Computed values

chalcopyrite InCuS2, +2% (001) biaxial strain / DFT (PBE) / mean atomic volume: 22.2 Å^3/atom [expt.: unstrained InCuS2 (I-42d): volume 21.20 Å³/atom (diffraction)]
Zn8S5Se3 (#156), +1% axial strain in the [1-100] direction / DFT (LDA) / calculated electronic band gap: 1.20 eV